According to r2SCAN+D4, NO3Br in Cmc2_1, #36 has an enthalpy of formation of -0.09 eV per atom.

At the AFQMC on cohesion (with the RPA's size correction) level, Rb2AlHF4 in P4/mmm shows an atomisation energy per atom calculated with AFQMC of 4.23 eV per atom and a correlation share of E_coh of 26 %.

According to r²SCAN, CaCo3B2 in P6/mmm, #191 has a theoretical VBM–CBM gap of 0.00 eV.

According to BEEF-vdW against the same mixture, CrV2O7 in P-1, #2 (compare: mixture) (remark: relaxed again into space group R-3) has a BEEF-vdW energy relative to the mixture of competing phases of 21 meV per atom.

According to r²SCAN, La2Th2O7 in P-4m2 has a magnetic moment of 0.00 μB/atom.

At the r²SCAN level, Dy2CoTiO6 in P2_1/c, #14 shows a volume of 11.2 Å³ per atom.

At the GGA-PBE level, LiAlSiO4 in Pc, #7 shows a mass per unit volume of 2.50 g/cm^3, an E_hull (compound itself excluded from the hull) of 24 meV per atom and an atomisation energy per atom of 5.93 eV per atom. In experiments on LiAlSiO4 (α-eucryptite), the density is 2.67 g/cm³.

At the HSE level, LaBe2H7 in P2_1, #4 shows a theoretical VBM–CBM gap of 4.74 eV.

At the GGA-PBE level, NbHSe2 in P6_3/mmc, #194 shows a volume of 19.7 Å³ per atom.

According to HSE, AlP in Aem2 has a volume of 21.8 Å³ per atom.

At the r²SCAN level, TiCoBe3 in P4/mmm shows a shear elastic modulus of 109 GPa and an elastic modulus (E) of 262 GPa.

According to r²SCAN, Na2UTcO6 in P2_1/c, #14 has a mass per unit volume of 6.37 g/cm^3, an E_hull (compound itself excluded from the hull) of 3 meV per atom and an atomisation energy per atom of 5.56 eV per atom.

At the r2SCAN+U level, SrMn4O8 in I4/m, #87 shows a volume of 10.7 Å³ per atom.

According to GGA-PBE, La2MnH7 in P3m1, #156 has a volume of 12.8 Å³ per atom.

According to r2SCAN+rVV10, LaH(CN2) in Cmcm, #63 has a mass per unit volume of 4.55 g/cm^3, an E_hull (compound itself excluded from the hull) of 15 meV per atom and an atomisation energy per atom of 5.66 eV per atom.

According to r²SCAN, Cs3CuOTe in P2_1/m, #11 has a mass per unit volume of 4.29 g/cm^3 and an atomisation energy per atom of 3.00 eV per atom.

According to r²SCAN, Fe2MnSn in Cmcm, #63 has a magnetic moment of 2.15 μB/atom. In the lab, Fe2MnSn (P63/mmc) shows a saturation moment per atom of 1.468 μB (polycrystal, 10 K).

According to r2SCANh, KSbTe2 in C2/c, #15 has an enthalpy of formation of -0.63 eV per atom.

According to HSE, scheelite-type PbWO4 in I4_1/a, #88 has a theoretical smallest direct gap of 4.55 eV. In experiments on it, the band gap is 3.9 eV (scheelite).

According to r²SCAN, La2ZnSi2 in P6_3/mmc, #194 has an enthalpy of formation of -0.67 eV per atom.

According to r²SCAN, Rb2AuAlC6 in Pmm2, #25 has a magnetic moment of 0.00 μB/atom.

At the r²SCAN level, SrNiCuGe2 in I-4m2, #119 shows a shear elastic modulus of 40 GPa and an elastic modulus (E) of 103 GPa.

At the PBEsol+DMFT at 600 K level, K2MnCl5 in Pnma, #62 (double counting: following, kelvin: 600) shows a relative spectral weight of the magnetic ions at the poorer edge of that gap of 49 %.

At the r²SCAN level, Fe2(NH3)2Se3 in R32, #155 shows an enthalpy of formation of -0.36 eV per atom.

According to GGA-PBE, CrHS2 in R3m has a mass per unit volume of 2.99 g/cm^3, an E_hull (compound itself excluded from the hull) of 33 meV per atom and an atomisation energy per atom of 3.61 eV per atom.

According to GGA-PBE, Mg4OTe3 in P-43m, #215 has a mass per unit volume of 2.47 g/cm^3, an E_hull (compound itself excluded from the hull) of 192 meV per atom and an atomisation energy per atom of 3.19 eV per atom.

At the r²SCAN level, WTeO5 in Pc, #7 shows a volume of 14.4 Å³ per atom.

At the HSE level, YTiTaO6 in P-31c, #163 shows a theoretical VBM–CBM gap of 5.15 eV.

At the r2SCANh level, BiTaO4 in Pnna shows a volume of 13.8 Å³ per atom. In experiments on BiTaO4 (Pnna), the volume is 13.72 Å³/atom (diffraction).

At the r2SCAN with spin-orbit coupling level, LaLuO3 in R3c, #161 shows a spin-orbit split-off energy ΔSO (r2SCAN) of 0.119 eV, a VBM spin splitting (r2SCAN) of 119 meV, a Rashba spin-orbit coupling strength at the top of the valence band in r2SCAN of 0.58 eV Å, a uniaxial share of the spin texture around the valence band maximum, calculated with r2SCAN of 100 % and an overall weight of one spin axis in the VB-edge spin texture with the r2SCAN meta-GGA of 72 %.

According to HSE, Cu3PdTe2I3 in P3m1, #156 has a theoretical smallest direct gap of 0.51 eV.

According to r2SCAN+rVV10, CsIn3Te5 in Cm, #8 has a mass per unit volume of 5.28 g/cm^3 and an atomisation energy per atom of 2.98 eV per atom.